Task: estimate the PET-OMat (a learned potential that was trained on PBE), at its own relaxed structure and not DFT's result for Heusler Cu2NiSn.
Answer: ΔEf 0.03 eV atom⁻¹
Experiment gives Cu2NiSn (alloy, Fm-3m) a formation enthalpy of -56.39 kJ/mol, or -0.1461 eV/atom (298 K, tin solution drop calorimetry).

Task: estimate the r2SCAN+D3 result for Ti2AlC MAX phase (space group P63/mmc, hexagonal) (remark: without LO-TO splitting).
Answer: top zone-centre optical mode 661 cm^-1

Task: estimate the r2SCANh result for Ba3Cr2O8 (space group R-3m, rhombohedral) (remark: in its own antiferromagnetic order).
Answer: magnetic moment 0.00 μB per atom

Task: estimate the r2SCAN+D4 result for rock-salt NaCl (space group Fm-3m, cubic).
Answer: length of lattice vector a 5.589 Å
Measurements on it find a = 5.64 Å (298 K).

Q: What does BLYP give for half-Heusler ZrNiSn (space group F-43m, cubic)?
A: The V/N is 20.2 Å³/atom.
When it is measured, the volume is 19.04 Å³/atom (diffraction).

Q: What does r2SCAN+D3 give for PtSe2 (space group P-3m1) (remark: the same as without the splitting, since it is a metal in r²SCAN+D3)?
A: The maximum Gamma-point phonon wavenumber with the LO-TO correction is 228 cm^-1.

Task: estimate the r2SCAN-L result for Tl2TeBr6 (space group P4/mnc, tetragonal).
Answer: calculated VBM–CBM gap 2.16 eV
Measurements on it find an optical gap of 2.06 eV (optical).

Q: What does B3LYP give for TeCl4 (space group C2/c, monoclinic) (remark: it relaxed far from the starting structure)?
A: The calculated lowest direct bandgap is 4.63 eV.

Task: estimate the vdW-DF2 result for A15 Nb3Ge (space group Pm-3n).
Answer: ΔEf -0.11 eV atom⁻¹

Task: estimate the B3LYP result for β-LiGaO2.
Answer: V/N 11.0 Å³/atom
When it is measured, the volume is 10.75 Å³/atom (diffraction).

Task: estimate the AM05 result for GdAgGe (space group P-62m, hexagonal).
Answer: ΔEf -0.69 eV atom⁻¹

Task: estimate the HSE06+D3 result for Na2SO4-V.
Answer: calculated VBM–CBM gap 7.29 eV

Q: What does revTPSS give for C15 ScAl2 (space group Fd-3m, cubic)?
A: The ΔEf is -0.50 eV atom⁻¹.
As measured, it has a formation enthalpy of -141.6 kJ/mol (reaction calorimetry).

Q: What does HSE06+D3 give for NaBrO3 (space group P213, cubic)?
A: The V/N is 14.5 Å³/atom.
Measurements on it find a volume of 15.09 Å³/atom (diffraction).

Q: What does r2SCAN+D4 give for Li2ZrF6 (space group P-31m) (remark: the highest polar mode's)?
A: The long-wavelength transverse optical (TO) phonon frequency is 496 cm^-1.

Task: estimate the vdW-DF-cx result for spinel CdCr2O4 (remark: in its own antiferromagnetic order).
Answer: magnetic moment 0.00 μB per atom